Simulation summary

r²SCAN run on Pd3P2S8 [#164], -1.5% (0001) biaxial strain, out-of-plane dimension fixed finished: theoretical smallest direct gap = 1.782 eV
PBEsol run on Ga2Al5As5Sb2 [#160] finished: volume = 24.4 Å³ per atom
PET-OMAD-S (machine-learned potential) run on Na2PtO2 [Immm], +2.4% biaxial strain in the (001) plane finished: energy relative to the unstrained cell = 8.612 meV/atom, mean in-plane stress, positive in tension = 4.146 GPa
CHGNet 0.3.0 (machine-learned potential) run on Cs2LiInI6 [#123] finished: volume = 45.9 Å³ per atom
MACE-MPA-0 (machine-learned potential) run on Sr2ZrSnS6 [#164] finished: volume = 26.0 Å³ per atom
PBEsol run on ScInGa2O6 [#156], under 4 GPa pressure (remark: without LO-TO splitting) finished: highest zone-center phonon = 732 cm⁻¹
PBE run on Er7Mn4C9 [#12] (remark: 4f levels left out) finished: theoretical gap between filled and empty bands at the mesh's k-points, which can be wider than the band gap (0 if under 0.1 eV) = 0.00 eV
PBE run on Sc4InAl3N8 [#12] finished: formation energy = -1.26 eV per atom
HSE06@PBE run on GeSiO4 [#5] finished: theoretical smallest direct gap = 6.464 eV
RPBE run on YCo4Al8 [#139] (remark: doubtful) finished: density of states within about 0.4 eV of the Fermi level = 0.670 states/eV per atom
PET-OMat-S (machine-learned potential) run on InGa4PSb4 [#160], biaxially strained by +2% in the (10-10) plane finished: volume = 30.2 Å³ per atom
PBEsol run on CrWN2 [#123] finished: density = 11.70 g/cm³, mean distance to the nearest neighbour = 2.086 Å, lattice constant a = 2.996 Å, lattice constant c = 4.173 Å, mean distance from the W site to its 6 nearest neighbours = 2.108 Å
rev-vdW-DF2 run on GeGa4Te7 [#164], uniaxial strain ∥ [1-100]: -3% (remark: doubtful) finished: energy relative to the unstrained cell = 2.289 meV/atom
PET-OMat-S (machine-learned potential) run on PtFeNi6 [#225] (remark: without LO-TO splitting) finished: highest zone-center phonon = 286 cm⁻¹
SevenNet-0 (machine-learned potential) run on Cu6SnGe [#25], uniaxial strain ∥ [001]: +3% finished: energy relative to the unstrained cell = 1.568 meV/atom, uniaxial stress, positive in tension = 1.202 GPa
PBEsol run on GeSi3O8 [#12], biaxially strained by +2% in the (100) plane finished: longest distance from O to its first shell of neighbours = 1.906 Å, strain normal to the (100) plane = -1.817 %
AM05 run on TlMnLaMoO6 [#216], fixed TlMgLaMoO6 cell finished: density of states within about 0.2 eV of the Fermi level = 0.356 states/eV per atom, spin polarisation near the Fermi level = 5.34 %, largest spin moment on one atom = 3.661 μB
MACE-MPA-0+D3(BJ) (machine-learned potential) run on Bi2Sb2Se3Te3 [R3m], +1% biaxial strain in the (0001) plane finished: volume = 30.3 Å³ per atom
PBE run on RhCo [P-6m2], +1% biaxial strain in the (11-20) plane finished: magnetic moment = 1.25 μB per atom
PBE+D3(BJ) run on Mo4S3Se5 [#6], uniaxial strain ∥ [100]: -0.5% finished: lattice constant a = 5.557 Å, lattice constant b = 3.232 Å, lattice constant c = 12.58 Å, density = 6.431 g/cm³, mean distance to the nearest neighbour = 2.449 Å, shortest distance from S to its first shell of neighbours = 2.392 Å
r²SCAN run on cubic Mn3Ga [Fm-3m] finished: magnetic moment = 0.00 μB per atom; vs observed: Mn3Ga (cubic D0_3, Fm-3m): saturation moment per atom 0.133 μB (film, 300 K, on V-buffered MgO, possible atomic disorder)
PBEsol run on wurtzite AlAs [P63mc] finished: lowest optical phonon at the zone centre (negative if imaginary) = 67.09 cm⁻¹
SevenNet-l3i5 (machine-learned potential) run on TaWCo6 [#187] finished: volume = 11.8 Å³ per atom
LDA (VWN) run on LaPrCl6 [P-6] finished: magnetic moment = 0.25 μB per atom
r²SCAN run on Sr3Hf2SnO9 [P4/mmm] finished: volume = 13.7 Å³ per atom
PBE run on ZnSiN2 [#160], -3% (0001) biaxial strain, out-of-plane dimension fixed finished: energy relative to the unstrained cell = 27.65 meV/atom, mean in-plane stress, positive in tension = -14.36 GPa
rSCAN run on Cs2RbAgF6 [#225] (remark: doubtful: it includes the strain energy of another functional's geometry) finished: formation energy = -2.26 eV per atom
r²SCAN run on Cu3Se2 [#99] finished: volume = 16.8 Å³ per atom; vs observed: Cu3Se2 (P-421m): volume 17.56 Å³/atom (diffraction)
LDA run on Ga3PAsBi [#44] finished: volume = 23.8 Å³ per atom
PET-OMAD-S+D3(BJ) (machine-learned potential) run on Ge2SiN4 [#11], biaxially strained by +2.4% in the (001) plane finished: volume = 11.9 Å³ per atom
PBEsol run on NbSe2, sheet finished: lattice constant a = 3.421 Å, mean distance to the nearest neighbour = 2.588 Å, height between the outermost atoms = 3.343 Å
PBE run on Fe3PdN [Pm-3m] finished: density = 8.325 g/cm³, mean distance to the nearest neighbour = 2.089 Å, lattice constant a = 3.858 Å, mean distance from the Pd site to its 12 nearest neighbours = 2.728 Å; vs observed: a = 3.866 Å (perovskite-like, M on 1a corner site)